Calculated properties

crystal, symmetry, case, method, result, experiment
rhombohedral Bi1 Li1 O3, R-3c, -, DFT (PBE), lowest zone-center optical phonon frequency (negative if imaginary) -153.8 cm^-1, -
monoclinic Ag4 Au3 In5, Cm, -, SevenNet-0 (machine-learned potential), lowest zone-center optical phonon frequency (negative if imaginary) 10.03 cm^-1, -
rhombohedral ordered PtGe0.25Si0.75, R3m, -, PET-OMat-S (machine-learned potential), lowest zone-center optical phonon frequency (negative if imaginary) -57.21 cm^-1, -
monoclinic As1 Cl1 O4 Y4, C2/m, -, SevenNet-l3i5 (machine-learned potential), lowest zone-center optical phonon frequency (negative if imaginary) 45.74 cm^-1, -
Cd1 O2 Sn1, -, two-dimensional crystal, DFT-LDA, lowest zone-center optical phonon frequency (negative if imaginary) 124.5 cm^-1, -
cubic H1 Li1, Fm-3m, +1.6% uniaxial strain along [111], PBEsol+D3(BJ), "lowest zone-center optical phonon frequency (negative if imaginary) 684.2 cm^-1; mean high-frequency relative permittivity 4.839; n_avg (long-wavelength limit, mean over directions) 2.200; signed birefringence (n_ε − n_ω) -0.001", "unstrained H1 Li1 (Fm-3m): electronic permittivity = 3.6 (low temperature), refractive index = 1.9847 (at 589.2 nm, 298 K, prism refraction)"
double perovskite Sr2MgWO6, I4/m, +2% biaxial strain in the (001) plane, DFT-LDA, lowest zone-center optical phonon frequency (negative if imaginary) -66.49 cm^-1, -
hexagonal B2 Co3 Lu1, P6/mmm, -, DFT (PBEsol), lowest zone-center optical phonon frequency (negative if imaginary) 136.0 cm^-1, -